Simulation summary

r²SCAN run on fcc cobalt metal finished: mean atomic volume = 10.8 Å³/atom [experiment: volume = 11.13 Å³/atom (291 K, diffraction)]
r²SCAN run on CNZr2 [P4/mmm] finished: mean atomic volume = 12.6 Å³/atom